First-principles data

Q: What does DFT-r2SCAN give for defect chalcopyrite CdGa2Se4 (I-4) (-1% biaxial strain in the (110) plane)?
A: The volume is 25.8 Å³ per atom.
As measured, unstrained CdGa2Se4 (I-4) has a volume of 25.28 Å³/atom (diffraction).

Q: What does rigid-ion Morse (force field) give for Al2O3 (R-3)?
A: The C44 is 95.60 GPa, the Poisson's ratio from the Hill-averaged bulk and shear moduli is 0.285, the polycrystalline longitudinal sound velocity is 10.04 km s⁻¹, the polycrystalline transverse sound velocity is 5.503 km s⁻¹ and the elastic-constant Debye temperature T_D is 890.7 K.
As measured, Al2O3 (phase not stated) has a longitudinal speed of sound of 10822 m/s (ceramic), a transverse speed of sound of 6163 m/s (ceramic) and a Debye temperature of 923 K (approximate). As measured, Al2O3 (α, R-3c) has a Poisson's ratio of 0.23.

Task: estimate the SevenNet-l3i5 (machine-learned potential) result for Mn2FeNi (P4/mmm) (remark: doubtful: it relaxed to a cell whose proportions differ from the given one's by over 8%; without LO-TO splitting).
Answer: highest-frequency Γ mode without LO–TO splitting 247 cm⁻¹

Task: estimate the DFT-PBEsol result for MnP-type NiSi (external pressure of 15 GPa).
Answer: longest Si bond length in the first coordination shell 2.597 Å and volumetric strain -6.837 %